Simulation summary

Formula  Space group  System  Theory  Remark  Result  observed
triclinic FeInBr6  P-1, #2  -  r2SCAN+rVV10  doubtful: the result may have an error that comes from the set-up or the analysis  largest spin moment on one atom 3.929 μB  -
rhombohedral BiYMn2O6  R3, #146  on the lattice of Mg2YBiO6  HSE06  -  largest spin moment on one atom 4.279 μB  -
orthorhombic CuSiO3  Pmma, #51  -1% biaxial strain in the (001) plane  r2SCAN+rVV10  not the ground state  largest spin moment on one atom 0.694 μB  -
V4I5Br3  Cm  -  BEEF-vdW  not the ground state  largest spin moment on one atom 2.710 μB; energy of mixing from VI2 and VBr2 in the P-3m1 structure 10.42 meV/atom  -
trigonal VMgCaI6  P312, #149  +2% biaxial strain in the (0001) plane, other dimensions held  rVV10  -  largest spin moment on one atom 2.744 μB; energy relative to the unstrained cell 4.860 meV/atom; mean in-plane stress, positive in tension 1.043 GPa  -
rhombohedral V2O3  -  -  HSE12s  -  largest spin moment on one atom 1.687 μB  ordered moment 1.2 μB (for V)
Mg2OsRuO8  P2  -  HSE03  -  largest spin moment on one atom 1.533 μB  -
monoclinic Ga2MnS2O2  C2, #5  -  r2SCAN+SOC  not the ground state  largest spin moment on one atom 4.467 μB; largest orbital moment on one atom, in size 0.000 μB  -
Ba2CrTaSO5  I4mm  -  OFR2  not the ground state  largest spin moment on one atom 2.740 μB  -
R-phase FeBiO3  -  -2% biaxial strain in the (0001) plane  LDA+U  -  largest spin moment on one atom 4.087 μB  FeBiO3 (R3c): ordered moment 3.9 μB (for Fe, give or take 0.2, including the spin that spreads onto neighbouring oxygen, at 5 K, by inelastic neutron scattering, on a single crystal)
tetragonal NbGdO4  I41/amd, #141  on the lattice of GdVO4  PBEsol+SOC  -  largest spin moment on one atom 6.735 μB; largest orbital moment on one atom, in size 0.013 μB  -
trigonal GdLi3As2  P-3m1, #164  -  PBE0  -  largest spin moment on one atom 6.888 μB  -
VPb2I6  C2/m  on the lattice of VSn2I6  HSE06  -  largest spin moment on one atom 2.828 μB  -
cubic MnCa2TeO6  Fm-3m, #225  -  HSE06  not the ground state  largest spin moment on one atom 4.324 μB  -
rhombohedral Cr2S3  R-3c, #167  -  PBEsol  -  largest spin moment on one atom 2.764 μB  Cr2S3 (hexagonal): ordered moment 2.1 μB (for Cr, neutron diffraction)
rhombohedral ScSbNi2O6  R3, #146  -1% biaxial strain in the (11-20) plane  r2SCANh  not the ground state  largest spin moment on one atom 1.711 μB  unstrained ScSbNi2O6 (trigonal corundum-related Ni3TeO6 type, R3): ordered moment 1.87 μB (for Ni, 1.7 K, neutron powder diffraction)